β-Si3N4 (P63/m), +3.6% uniaxial strain along [1-100], other dimensions held / r2SCAN / calculated smallest direct gap 5.084 eV [experiment: unstrained Si3N4 (Fd-3m): band gap = 5.05 eV]
ordered In₀.₅Ga₀.₅S (R3m, No. 160) / PBE / calculated smallest direct gap 0.924 eV
CdMnPI (Cm, No. 8), +2% (001) biaxial strain / rSCAN / DOS within ~0.4 eV of E_F 0.199 states/eV per atom / max. atomic spin moment m_s 3.838 μB
ordered Ru₂Ge₀.₅Sn₀.₅ (P6̄m2, No. 187), keeping the Pt₄GeSn lattice / PBEsol / total magnetic moment per atom 0.24 μ_B/atom